Calculated properties

In experiments on InS (Pnnm), the volume is 23.29 Å³/atom (diffraction).
Task: estimate the r2SCAN+D3(BJ) result for orthorhombic InS (Fmm2).
Answer: volume 27 A^3/atom

Q: What does SevenNet-0+D3(BJ) (machine-learned potential) give for cubic HgRbTeTl (F-43m)?
A: The volume is 35 A^3/atom.

Q: What does DFT-PBEsol give for cubic RuTeTi (F-43m)?
A: The volume is 19 A^3/atom.

Q: What does GAM give for orthorhombic Cd4SeTe3 (Cmmm)?
A: The volume is 30 A^3/atom.